DFT results

PBEsol+D3(BJ) run on GaAlTeS [P3m1, no. 156], point defect Bi_Te, 1 in every 9 substituted (remark: doubtful: it includes the strain energy of another functional's geometry) finished: substitution energy = 1.28 eV
PET-OMat-S (machine-learned potential) run on Ti-Ta-Mn compound TiTa₄Mn₅ [P4/mmm, no. 123], (110) facet, 4.3 Å thick film finished: surface energy per unit area = 2.51 J/m^2
DFT-PBEsol run on Mn-Co-Al compound Mn₂CoAl [P4mm, no. 99], point defect Fe_Co, 1 in every 8 substituted (remark: doubtful) finished: substitution energy = 0.40 eV
DFT-r2SCAN run on BaRuP [P4/nmm], (100) surface, 4.0 Å film finished: avg. NN distance r_NN = 2.553 Å, slab thickness between the outermost nuclei = 2.750 Å, separation of the closest pair of atoms = 2.259 Å
DFT-r2SCAN run on pinchite (Hg₅O₄Cl₂) finished: a = 6.153 Å, b-axis lattice constant = 11.78 Å, lattice constant c = 11.67 Å [experiment: a = 6.02, b = 11.5, c = 11.75 Å (diffraction, on the paper's own axes)]
HSE03 run on Co2Pt [Pnma], (100) surface, 10.3 Å film (remark: doubtful: the cells may be in different spin or electronic states, so their differences needn't come from the stated change) finished: magnetic moment per atom = 1.53 μB per atom
HISS run on Li2SrAsH [Cmcm] finished: theoretical E_g (direct) = 2.418 eV, directionally averaged hole effective mass (harmonic mean) = 0.397 m0
DFT-PBEsol run on cerium titanium oxide (CeTi₂O₆) [P-31m, no. 162], (11-20) facet, 10.1 Å thick film finished: electron affinity (EA) = 5.35 eV